Computed values

Calculations on CaMgSi in Pnma with r²SCAN yield a cohesive energy E$_{coh}$ of 3.32 eV per atom.
With r2SCAN+rVV10, we obtain for spinel CdCr2Se4 in Fd-3m a compressional wave velocity v$_p$ of 4.46 km/s, a transverse elastic wave velocity of 2.19 km/s and a Debye temperature θ$_D$ of 259 K. In experiments on CdCr2Se4 (Fd-3m), the Debye temperature is 360 K (spinel, 90 K).
With B3LYP, we obtain for antifluorite K2O in Fm-3m a ΔE$_f$ of -1.2 eV per atom. In the lab, it shows a formation enthalpy of -361.5 kJ/mol, or -1.249 eV/atom (298 K).
Calculations on MoSi2-type Hf$_2$Cu with r2SCAN+D4 yield a mean atomic volume of 18 A^3/atom. In experiments on it, the volume is 18.64 Å³/atom (diffraction).
With r2SCAN0, we obtain for hexagonal Gd$_5$Si$_3$ (gadolinium silicide) in P6$_3$/mcm, #193 a ΔE$_f$ of -0.7 eV per atom.
Calculations on zinc-blende mercury selenide with vdW-DF-cx yield a compressional wave velocity v$_p$ of 2.87 km/s, a transverse elastic wave velocity of 1.23 km/s and a Debye temperature θ$_D$ of 132 K. When it is measured, the Debye temperature is 151 K.
With r2SCAN+rVV10, we obtain for monoclinic tungsten dioxide a spin moment at the W site of 0.00 μB.
With r2SCAN0, we obtain for fluorite cadmium fluoride a high-frequency dielectric constant of 2.43. Measurements on it find an electronic permittivity of 2.4 (fluorite).
With GGA-PBEsol, we obtain for orthorhombic strontium azide in Fddd, #70 a static ε$_r$ of 7. When it is measured, the static permittivity is 8.3.
With RPBE, we obtain for iseite (Mn$_2$Mo$_3$O$_8$) a mean atomic volume of 12 A^3/atom. In experiments on it, the volume is 11.48 Å³/atom (293 K, diffraction).
With r2SCAN+rVV10, we obtain for Ca5(PO4)3F in P63/m a ΔE$_f$ of -3.3 eV per atom. In experiments on it, the formation enthalpy is -13744 kJ/mol for Ca10(PO4)6F2 (apatite, 298.15 K).
Calculations on B33 HfPt in Cmcm with HSE06+D3 yield an a of 3.278 Å, a unit cell dimension b of 10.237 Å and a c-axis lattice parameter of 4.269 Å.
With B3LYP, we obtain for hexagonal GdRu$_2$ intermetallic in P6$_3$/mmc, #194 a mean atomic volume of 19 A^3/atom.
With r2SCAN+U, we obtain for orthorhombic neodymium orthoferrite a mean atomic volume of 12 A^3/atom. When it is measured, the volume is 11.82 Å³/atom (293 K, diffraction).
Calculations on rock-salt lithium iodide with GGA-PBEsol yield a C$_{33}$ of 42.3 GPa, a C$_{44}$ of 15.0 GPa and a C$_{66}$ of 15.0 GPa. Experimentally, it has a C44 of 13.5 GPa (rock salt, single crystal).
With r²SCAN, we obtain for tetragonal lutetium nickel borocarbide in I4/mmm, #139 a compressional wave velocity v$_p$ of 6.03 km/s, a transverse elastic wave velocity of 3.11 km/s and a Debye temperature θ$_D$ of 468 K. In experiments on it, the Debye temperature is 360 K (calorimetric, specific heat).
Calculations on A15 Nb3Al in Pm-3n with vdW-DF3-opt2 yield a mean atomic volume of 17 A^3/atom.
With AM05, we obtain for Bi2O2Se in I4/mmm a mean atomic volume of 18 A^3/atom. In the lab, Bi2O2Se (I4/mmm) shows a volume of 18.49 Å³/atom (diffraction).
With HSE06, we obtain for Ba3Gd2P4S16 in Pbcn an a of 19.363 Å, a unit cell dimension b of 10.390 Å and a c-axis lattice parameter of 12.882 Å. Experiment gives Ba3Gd2P4S16 (Pbcn) a = 19.127, b = 10.28, c = 12.648 Å (293 K, diffraction, on the paper's own axes).
Calculations on beta-sodium borohydride in P4$_2$/nmc, #137 with GGA-PBE yield an a of 4.360 Å and a c-axis lattice parameter of 5.892 Å. Measurements on it find a = 4.332 Å (low-temperature tetragonal, below 190 K, X-ray diffraction).
Calculations on monoclinic KEuGeS$_4$ in P2$_1$, #4 with optB88-vdW (remark: without LO-TO splitting) yield a highest-frequency Γ mode without LO–TO splitting of 387 cm-1.
Calculations on Hg3AsS4Cl in P63mc (on the r2SCAN structure) with HSE06 yield a computed VBM–CBM gap of 2.3 eV. Measurements on it find an optical gap of 2.41 eV (taken as an indirect gap, at room temperature, from a Tauc plot of absorption, on a single crystal).
Calculations on TbVO4 in I41/amd with BLYP yield a mean atomic volume of 14 A^3/atom. When it is measured, the volume is 13.58 Å³/atom (diffraction).
Calculations on CaC2-type lutetium dicarbide with PBE+D3 yield a ΔE$_f$ of -0.2 eV per atom. As measured, LuC2 (I4/mmm) has a formation enthalpy of -117 kJ/mol, or -0.404 eV/atom (298 K).
Calculations on trigonal manganese(II) iodide in P$\bar{3}$m1, #164 with optB88-vdW yield a ΔE$_f$ of -0.5 eV per atom. As measured, MnI2 (P-3m1) has a formation enthalpy of -58 kcal/mol (298 K).
With revTPSS, we obtain for layered perovskite distrontium ruthenate a spin moment at the Ru site of 0.62 μB.
Calculations on lithiophilite (lithium manganese phosphate) with r2SCAN0 yield a computed minimum direct band gap of 6.85 eV.
With r²SCAN, we obtain for Ni in Fm-3m an a of 3.478 Å. In experiments on Ni (Fm-3m), a = 3.52 Å (fcc, 298 K).
With GGA-PBEsol, we obtain for Ce3Al in P63/mmc an a of 6.551 Å and a c-axis lattice parameter of 5.277 Å. In the lab, Ce3Al (P63/mmc) shows a = 7.04, c = 5.451 Å (α, hexagonal).
Calculations on monoclinic TaNi$_3$ with BLYP yield an a of 4.606 Å, a unit cell dimension b of 5.194 Å, a c-axis lattice parameter of 8.784 Å and a lattice parameter β of 100.78 degrees. Experimentally, it has a = 4.532, b = 5.125, c = 8.632 Å (quoted cell, on the paper's own axes).
With RPBE, we obtain for hexagonal Lu$_5$Si$_3$ (lutetium silicide) in P6$_3$/mcm, #193 an a of 8.282 Å and a c-axis lattice parameter of 6.221 Å. As measured, it has a = 8.21 Å.
With r2SCAN+D4, we obtain for beta-sodium ferrite a ΔE$_f$ of -1.8 eV per atom. Experiment gives it a formation enthalpy of -698.3 kJ/mol, or -1.809 eV/atom (orthorhombic, 298 K).